At the PET-OMat-S (machine-learned potential) level, Ag8Ga in I4/mmm (on the lattice of Ag8Pb) shows an elastic constant C44 of 20.62 GPa, a Poisson's ratio (Hill average) of 0.378, a longitudinal speed of sound in a polycrystal of 2.840 km/s, a transverse speed of sound in a polycrystal of 1.259 km/s and an elastic Debye temperature of 158.3 K. According to HSE06, orthorhombic Cs4Au2PAs in Amm2, #38 has a bulk modulus of 17 GPa. According to PBEsol, rhombohedral magnesium mercury selenide (Mg3Hg4Se7) in R3m, #160 (R3m order with 29% unlike pairs) has a volume of 27.7 Å³/atom. According to LAK, hexagonal zirconium ruthenium phosphide (+0.5% biaxial strain in the (11-20) plane) (remark: doubtful: the average over energy may be far from the value at the Fermi level itself, and can even change the other way) has a density of states within about 0.2 eV of the Fermi level of 0.591 states/eV per atom. According to PBEsol+D3(BJ), monoclinic ordered Ga0.5Al0.5As in C2/m, #12 has a theoretical smallest direct gap of 0.379 eV. At the HSE06+D3(BJ) level, 3R-tantalum diselenide in R3m, #160 (at 8 GPa) shows a theoretical band gap of 0.00 eV. Experimentally, TaSe2 (R3m) at ambient pressure has a band gap of 0 eV (a metal, no gap). According to HSE06, tetragonal iron nickel silicide (Fe2Ni9Si) in P4/mmm, #123 has an energy of formation of -0.31 eV/atom. According to PBEsol, cubic plutonium monosilicide in Pm-3m, #221 has a net moment of 2.68 μB/atom. As measured, PuSi (Pnma) has a saturation moment per atom of 0.165 μB (saturation magnetisation). At the PBEsol level, tetragonal AuAlSiO4 in I-4, #82 shows a volume of 13.5 Å³/atom. According to r2SCAN, Zr2GeC in P63/mmc (on the lattice of Zr2PbC) has a mean distance to the nearest neighbour of 2.548 Å and a mean distance from the Ge site to its 12 nearest neighbours of 3.260 Å. At the PET-OMAD-S (machine-learned potential) level, hexagonal zirconium digermanide in P6_222, #180 shows an energy of formation of -0.63 eV/atom. At the PET-MAD-S 1.6+D3(BJ) (machine-learned potential) level, triclinic ZrICl in P1, #1 (P1 order) shows a bulk modulus of 25 GPa.